Crystal, Space group, System, Functional, Remark, Result, measured
β-dichromium nitride, "P-31m, #162", -, PBEsol, -, volume 9 Å³/atom, volume 9.97 Å³/atom (diffraction)
V2NiH6, "C2/m, #12", -, r2SCAN, -, bulk modulus 135 GPa, -
ZnPdGa2Te5, Pnc2, -, r²SCAN+rVV10, -, density 6.03 g/cm³; energy above competing phases 61 meV/atom; cohesive energy 3.13 eV/atom, -
perovskite CaCoH3 (211), -, -, r2SCAN, -, ionization energy 3.7 eV, -
silicon dioxide (SiO2), "P2, #3", (001)-oriented surface, r²SCAN+rVV10, may be polar, surface energy 1.5 J/m2, "SiO2 (amorphous): mean surface energy 0.26 J/m² (296 K, total surface energy, anhydrous, heat of solution)"
Ru2VO6, "P42/mnm, #136", -, r²SCAN+U, -, density 6.23 g/cm³; energy above competing phases 18 meV/atom; states at Fermi level 0.24 per eV per atom, -
Ca38Mn7Bi15N15, "C2/m, #12", -, r²SCAN+rVV10, -, density 5.35 g/cm³; energy above competing phases 28 meV/atom; cohesive energy 4.02 eV/atom, -
Mn2C, "Pnnm, #58", -, r2SCAN, -, volume 11 Å³/atom, -
NbPd3Te3, "P63/mcm, #193", -, r²SCAN+rVV10, -, density 8.28 g/cm³; energy above competing phases 166 meV/atom; cohesive energy 4.24 eV/atom; states at Fermi level 0.43 per eV per atom, -
Pb3CdZn2O6(OH)6, "P21/c, #14", -, HSE06, -, computed band gap 1.7 eV, -
AgSc(TeO3)2 (10-11), "P-3m1, #164", -, r2SCAN, -, surface energy 0.5 J/m2, -
PNTe, "P-1, #2", -, r²SCAN+rVV10, -, energy above competing phases 98 meV/atom; cohesive energy 3.77 eV/atom, -